{"formula": "cobalt diselenide", "sg": "Pnma, no. 62", "xc": "a Pourbaix diagram (r²SCAN, with tabulated energies of ions and oxides)", "highest atomic fraction in aqueous or gaseous species (excluding O and H atoms) at pH 0 over the potential range −0.2 to 0.2 V [%]": 100, "PBR based on oxygen-containing solid products at the largest decomposition driving force (pH 0, −0.2 to 0.2 V)": 0.00, "largest thermodynamic driving force for aqueous decomposition at pH 0 over the −0.2 to 0.2 V potential window [eV atom⁻¹]": 0.25}
{"formula": "AsFe24S23", "sg": "P4mm, no. 99", "xc": "a Pourbaix diagram (r²SCAN, with tabulated energies of ions and oxides)", "highest atomic fraction in aqueous or gaseous species (excluding O and H atoms) at pH 0 over the potential range −0.2 to 0.2 V [%]": 100, "PBR based on oxygen-containing solid products at the largest decomposition driving force (pH 0, −0.2 to 0.2 V)": 0.00, "largest thermodynamic driving force for aqueous decomposition at pH 0 over the −0.2 to 0.2 V potential window [eV atom⁻¹]": 0.44}